Ga2CrAsTe3 (space group P3m1, #156) / r2SCAN+rVV10 / mean atomic volume 26.8 Å³/atom
CrVF4 (space group P21/c, #14) / r2SCAN+U / mean atomic volume 12.6 Å³/atom
TaW (space group Pm-3m) / DFT-r2SCAN / mean atomic volume 16.8 Å³/atom
RhPdPtSi (space group C2/m, #12), without spin polarization / DFT-r2SCAN / mean atomic volume 14.2 Å³/atom
double perovskite Ba2MnReO6 / r2SCAN+U / mean atomic volume 13.7 Å³/atom
SnGe2N4 (space group I-4, #82) / DFT-r2SCAN / mean atomic volume 13.3 Å³/atom
Ti6Co8Ge3Si3 (space group P3m1, #156) / DFT-r2SCAN / mean atomic volume 13.2 Å³/atom
chromium(II,III) fluoride (Cr2F5) (space group C2/m, #12) / r2SCAN+U / mean atomic volume 14.2 Å³/atom; vs experiment: Cr2F5 (C2/c): volume = 12.85 Å³/atom (diffraction)
Bi3ThO4F5 (space group P4) / DFT-r2SCAN / mean atomic volume 14.9 Å³/atom
SrBi2O6 (space group P-31m, #162) / r2SCAN+rVV10 / mean atomic volume 15.8 Å³/atom; vs experiment: volume = 15.77 Å³/atom (diffraction)
CsInI3 (space group Pm-3m, #221) / r2SCAN+rVV10 / mean atomic volume 44.0 Å³/atom
ruarsite (RuAsS) / DFT-r2SCAN / mean atomic volume 16.4 Å³/atom
AgBaF5 (space group P-1) / DFT-r2SCAN / mean atomic volume 18.1 Å³/atom
VO (space group P63/mmc) / r2SCAN+U+rVV10 / mean atomic volume 9.9 Å³/atom; vs experiment: VO (Fm-3m): volume = 8.74 Å³/atom (diffraction)
pyrite-type MnSe2 (space group Pa-3) / r2SCAN+rVV10 / mean atomic volume 21.5 Å³/atom; vs experiment: volume = 22.02 Å³/atom (diffraction)
Ce2Co5B2 (space group R-3m) / DFT-PBE / mean atomic volume 12.4 Å³/atom; vs experiment: Ce2Co5B2 (P63/mmc): volume = 12.58 Å³/atom (diffraction)